First-principles data

PdV5 (space group C2/m, no. 12), (100) face, 17.7 Å thick film | r2SCAN+D3(BJ) | work function 3.98 eV
EuAl2Ge2 (space group P-3m1) | PET-OMat-S (machine-learned potential) | volume 22.4 Å³ per atom; vs experiment: volume 22.51 Å³/atom (293 K, diffraction)
PtPd4Au4 (space group I4/mmm) | PET-OMAD-S (machine-learned potential) | shear modulus (Hill average) 44.19 GPa | Young's modulus (Hill average) 123.0 GPa | elastic constant C11 260.6 GPa | elastic constant C12 137.4 GPa | elastic constant C13 171.3 GPa | elastic constant C33 225.4 GPa
MoW2HfSi7As (space group Amm2, no. 38), intermediate pair configuration | r2SCAN meta-GGA | density of states within about 0.4 eV of the Fermi level 0.248 states/eV per atom
Al16Pt7Ti6 (space group Fm-3m, no. 225), Ag(Pt) defect (site 1 of 2), sublattice concentration 1/7 | HISS | density of states within about 0.4 eV of the Fermi level 0.209 states/eV per atom
Ca2LaCu (space group P4mm), (110) surface, 7.6 Å film | GGA-PBEsol | density of states within about 0.2 eV of the Fermi level 1.192 states/eV per atom
TiGe2 (space group Pnma, no. 62) | DFT-LDA | density of states within about 0.4 eV of the Fermi level 0.374 states/eV per atom
TaRuCu2 (space group I4/mmm), (100) surface, 9.1 Å film | r2SCAN meta-GGA | mean distance to the nearest neighbour 2.527 Å | distance between the film's outermost nuclei 7.207 Å | shortest distance between two atoms 2.463 Å
NiPt2PdGe2 (space group P3m1, no. 156), (11-20) face, 6.0 Å thick film | GGA-PBEsol | surface energy 1.63 J/m²
MgZn7O8 (space group R3m), neutral O vacancy (site 4 of 8), 48-atom cell, from the pure elements | BEEF-vdW (remark: doubtful: it includes the strain energy of another functional's geometry) | formation energy 3.47 eV
Sn4PbS5 (space group I4, no. 79), (100) face, 13.7 Å thick film | HISS | ionization energy 4.70 eV
ordered Sn0.5Ge0.5Bi2Te4 (space group P2/m, no. 10), nanosheet, 1 layer thick | rVV10 | cleavage energy 0.42 J/m²